Simulation summary

Measurements on unstrained BiFeO3 (R3c) find a volume of 12.48 Å³/atom (diffraction). rhombohedral BiFeO₃ (bismuth ferrite) (space group R3c, #161) (-1% (0001) biaxial strain) was studied in PBEsol (remark: not the ground state), where its mean atomic volume equals 11.4 Å³/atom.
Within PBEsol, orthorhombic IrRhO₄ (space group Cmmm, #65) (+1.6% axial strain along [001] at fixed cross-section) is found to have an average DOS within approximately ±0.2 eV of the Fermi level of 0.518 states/eV per atom and a uniaxial stress σ (positive in tension) of 9.480 GPa.
Within PBE, monoclinic ordered Hf₀.₇₅Zr₀.₂₅N (space group C2/m, #12) (-2% (010) biaxial strain) is found to have a maximum first-shell N–neighbour separation r_max of 2.304 Å and a lattice strain Δd/d0 of the (010) planes of 1.534 %.
orthorhombic Cu₂TaTi (space group Pmm2, #25) was studied in SCAN (remark: doubtful: it includes the strain energy of another functional's geometry), where its formation energy per atom equals 0.18 eV atom⁻¹.
Within PBE, trigonal CoMgO₂ (space group P3m1, #156) (remark: not the ground state) is found to have a largest local spin magnetic moment μ_spin of 2.383 μ_B and a hole effective mass (harmonic mean over directions) of 3.784 m₀.
Within PBEsol, defect chalcopyrite CdAl2Se4 (space group I-4) (+2.4% biaxial strain in the (001) plane) is found to have a lattice strain Δd/d0 of the (001) planes of -2.930 %.
Within PBE, orthorhombic ordered CoNiAs₁.₅P₀.₅ (space group Pmm2, #25) is found to have a calculated band-gap energy of 0.00 eV.
alpha-PbO2-type germanium dioxide was studied in PBE (remark: doubtful: it includes the strain energy of another functional's geometry), where its relative energy vs. the P3221 polymorph equals 32.92 meV/atom.
monoclinic CoAl (cobalt aluminide) (space group C2/m, #12) (+1% (010) biaxial strain) was studied in PBE, where its magnetic moment per atom equals 0.15 μB/atom.
trigonal Nb₅HfCN₅ (space group P3m1, #156) (at a pressure of 8 GPa) was studied in PBEsol, where its mean atomic volume equals 10.5 Å³/atom.
orthorhombic NiCoFe (space group Amm2, #38) (-1.5% (001) biaxial strain) was studied in PBEsol, where its average DOS within approximately ±0.2 eV of the Fermi level equals 0.977 states/eV per atom, its spin polarization around the Fermi energy equals -44.43 %, its largest local spin magnetic moment μ_spin equals 2.326 μ_B and its avg. in-plane stress (+ = tension) equals -4.693 GPa.
In2Ga2N3As (space group Pmm2) was studied in PET-MAD-S 1.6 (machine-learned potential), where its bulk modulus B0 equals 122 GPa.